First-principles data

At the r²SCAN level, Ge7 Si5 (space group P1, no. 1) shows a theoretical largest energy gap near the Fermi level of 0.783 eV and a theoretical energy of the lowest unoccupied state relative to the highest occupied state of 0.783 eV.

At the PBE+rVV10L level, a Sn dopant on an Al site (SnAl) (site 4 of 4) in Al4 S1 Se3 (space group P3m1, no. 156) (6.25% Sn doping) (remark: doubtful: the moment doesn't fit the electron count, so bands are partly filled on this k-mesh) shows a theoretical largest energy gap near the Fermi level of 0.897 eV and a theoretical energy of the lowest unoccupied state relative to the highest occupied state of 0.000 eV.

At the r2SCANh level, a neutral H interstitial in Y2TeO6 (space group R-3) (36-atom cell) shows a theoretical largest energy gap near the Fermi level of 2.276 eV, a theoretical energy of the lowest unoccupied state relative to the highest occupied state of 1.304 eV, a total spin magnetic moment of the cell of 1 μB and a maximum site-projected spin moment of 0.219 μB.

At the r2SCAN0 level, Bi2Sb4Te9 (space group P1) shows a theoretical largest energy gap near the Fermi level of 1.336 eV and a theoretical energy of the lowest unoccupied state relative to the highest occupied state of 1.336 eV.

At the HSE06 level, a neutral vanadium-site vacancy (v_V) in K2 Mn1 O7 V2 (space group P-421m, no. 113) (calculated in a cell of 24 atoms) shows a theoretical largest energy gap near the Fermi level of 1.569 eV, a theoretical energy of the lowest unoccupied state relative to the highest occupied state of 0.000 eV, a total spin magnetic moment of the cell of 9 μB and a maximum site-projected spin moment of 4.133 μB.

At the r2SCAN+D3(BJ)-ATM level, an In dopant on a Zn site (InZn) in kesterite copper zinc silicon selenide (substituted fraction x = 1/4) shows a theoretical largest energy gap near the Fermi level of 0.843 eV and a theoretical energy of the lowest unoccupied state relative to the highest occupied state of 0.000 eV. As measured, undoped Cu2ZnSiSe4 (wurtz-stannite, Pmn21) has a band gap of 2.15 eV (indirect, E perpendicular to c, extrapolated to 0 K).

According to PBEsol+D3, zinc-blende CdSe (space group F-43m) has a theoretical largest energy gap near the Fermi level of 0.586 eV and a theoretical energy of the lowest unoccupied state relative to the highest occupied state of 0.586 eV. When CdSe (F-43m) is measured, the band gap is 1.7 eV (zincblende, 300 K).

According to r2SCAN+D3(BJ), As substituting for S (site 1 of 2) in Ga2SeS (space group R3m) (1 in 8) has a theoretical largest energy gap near the Fermi level of 1.282 eV and a theoretical energy of the lowest unoccupied state relative to the highest occupied state of 0.000 eV.

At the PBE level, an Al dopant on a Ge site (AlGe) in Ge1 N4 Si2 (space group Cc, no. 9) (substituted fraction x = 1/4) shows a theoretical largest energy gap near the Fermi level of 3.324 eV and a theoretical energy of the lowest unoccupied state relative to the highest occupied state of 0.000 eV.

At the HSE06 level, a Ga dopant on a Pb site (GaPb) in macedonite (PTO) (25% Ga doping) (remark: doubtful) shows a theoretical largest energy gap near the Fermi level of 1.301 eV.

According to PBE0@PBE, Nb1 O8 Ta1 Y2 (space group C2, no. 5) has a theoretical largest energy gap near the Fermi level of 6.367 eV and a theoretical energy of the lowest unoccupied state relative to the highest occupied state of 6.367 eV.

According to r²SCAN, a neutral H interstitial in MoWSe4 (space group P-6m2) (24-atom cell) has a theoretical largest energy gap near the Fermi level of 0.582 eV and a theoretical energy of the lowest unoccupied state relative to the highest occupied state of 0.000 eV. Experiment gives Mo0.5W0.5Se2 (monolayer, P63/mmc) an optical gap of 1.57 eV (monolayer, 300 K, photoluminescence).

According to SCAN, NaCl-type tin monoselenide has a theoretical largest energy gap near the Fermi level of 0.211 eV and a theoretical energy of the lowest unoccupied state relative to the highest occupied state of 0.211 eV. In experiments on SnSe (orthorhombic GeS type, Pnma), the band gap is 0.9 eV.

At the HSE06 level, a N dopant on an O site (NO) (site 3 of 6) in Hf1 O5 W1 (space group Pmm2, no. 25) (5% N doping) shows a theoretical largest energy gap near the Fermi level of 0.896 eV, a theoretical energy of the lowest unoccupied state relative to the highest occupied state of 0.000 eV, a total spin magnetic moment of the cell of 1 μB and a maximum site-projected spin moment of 0.195 μB.

According to HSE06, neutral Sc on the Bi site (ScBi) in Bi1 O2 S1 Sc1 (space group P-6m2, no. 187) (calculated in a cell of 30 atoms) has a theoretical largest energy gap near the Fermi level of 2.618 eV and a theoretical energy of the lowest unoccupied state relative to the highest occupied state of 2.618 eV.

At the HSE06@PBE level, a neutral As-on-P antisite (site 4 of 4) in In3Ga2P4As (space group Cm) (30-atom cell) shows a theoretical largest energy gap near the Fermi level of 1.230 eV and a theoretical energy of the lowest unoccupied state relative to the highest occupied state of 1.230 eV.

According to PBEsol, a Sb dopant on a Pb site (SbPb) (next to 3 S and 3 Se) in Pb3 S2 Se1 (space group P-3m1, no. 164) (8.33% Sb doping) has a theoretical largest energy gap near the Fermi level of 0.291 eV and a theoretical energy of the lowest unoccupied state relative to the highest occupied state of 0.000 eV.

At the HSE06 level, Al1 As3 Ga2 (space group Cm, no. 8) shows a theoretical largest energy gap near the Fermi level of 1.580 eV and a theoretical energy of the lowest unoccupied state relative to the highest occupied state of 1.580 eV.

At the PBE level, a neutral Zn vacancy in BeZnO2 (space group P3m1) (36-atom cell) (remark: doubtful: the moment doesn't fit the electron count, so bands are partly filled on this k-mesh) shows a theoretical largest energy gap near the Fermi level of 2.368 eV and a theoretical energy of the lowest unoccupied state relative to the highest occupied state of 0.000 eV.

At the HSE06 level, a 2D sheet of gallium selenide (GaSe) (biaxial strain ε_∥ = +2%) shows a theoretical largest energy gap near the Fermi level of 2.558 eV and a theoretical energy of the lowest unoccupied state relative to the highest occupied state of 2.558 eV.

At the r²SCAN level, Si (space group C2/m) shows a theoretical largest energy gap near the Fermi level of 0.432 eV and a theoretical energy of the lowest unoccupied state relative to the highest occupied state of 0.432 eV. Experimentally, Si (α) has a band gap of 1.1 eV.

According to PBE+U, neutral H in an interstitial position (H_i) in zinc oxide (ZnO) (calculated in a cell of 36 atoms) has a theoretical largest energy gap near the Fermi level of 0.954 eV and a theoretical energy of the lowest unoccupied state relative to the highest occupied state of 0.000 eV. Experiment gives undoped ZnO (adamantine, P63mc) a band gap of 3.3 eV (300 K).

According to LAK, Ti substituting for Hf in Hf2N2S (space group P-3m1) (1 in 12) has a theoretical largest energy gap near the Fermi level of 1.253 eV and a theoretical energy of the lowest unoccupied state relative to the highest occupied state of 1.253 eV.

At the HSE06@PBE level, a neutral S-site vacancy (VS) in Mg1 Pb2 S1 Se2 (space group P-3m1, no. 164) (calculated in a cell of 24 atoms) shows a theoretical largest energy gap near the Fermi level of 0.908 eV and a theoretical energy of the lowest unoccupied state relative to the highest occupied state of 0.908 eV.

According to PBE+D3(BJ), an In dopant on a Si site (InSi) (site 2 of 2) in silicon carbide (SiC) (space group Cmc21, no. 36) (25% In-doped, under +2% (11-20) epitaxial strain) (remark: doubtful) has a theoretical largest energy gap near the Fermi level of 0.708 eV. Measurements on undoped SiC (4H) find a band gap of 3.2 eV (approximate value).

At the PBE0@PBE level, SnSi4C5 (space group I-4) shows a theoretical largest energy gap near the Fermi level of 3.123 eV and a theoretical energy of the lowest unoccupied state relative to the highest occupied state of 3.123 eV.

According to LAK, the neutral As self-interstitial (As_i) in Al1 As1 In4 P4 (space group Cm, no. 8) (calculated in a cell of 30 atoms) has a theoretical largest energy gap near the Fermi level of 0.468 eV and a theoretical energy of the lowest unoccupied state relative to the highest occupied state of 0.036 eV.

According to HSE06@PBE, HfSnGe2O8 (space group C222) has a theoretical largest energy gap near the Fermi level of 3.501 eV and a theoretical energy of the lowest unoccupied state relative to the highest occupied state of 3.501 eV.

According to HSE06, silicon diphosphide (SiP2) (space group Pbam, no. 55) has a theoretical largest energy gap near the Fermi level of 1.278 eV and a theoretical energy of the lowest unoccupied state relative to the highest occupied state of 1.278 eV. In experiments on SiP2 (Pbam), the optical gap is 1.89 eV (300 K, optical absorption).

According to r²SCAN, BVO (BiVO4) (space group Pbcn, no. 60) has a theoretical largest energy gap near the Fermi level of 2.805 eV and a theoretical energy of the lowest unoccupied state relative to the highest occupied state of 2.805 eV.

At the r2SCAN0 level, a substitutional Si dopant (SiGe) in germanium (Ge) (substituted fraction x = 1/54) shows a theoretical largest energy gap near the Fermi level of 1.396 eV and a theoretical energy of the lowest unoccupied state relative to the highest occupied state of 1.396 eV.

According to LDA, a Sb dopant on a Te site (SbTe) (site 2 of 2) in Mo1 Se6 Te2 W3 (space group P3m1, no. 156) (substituted fraction x = 1/8) has a theoretical largest energy gap near the Fermi level of 0.594 eV and a theoretical energy of the lowest unoccupied state relative to the highest occupied state of 0.000 eV.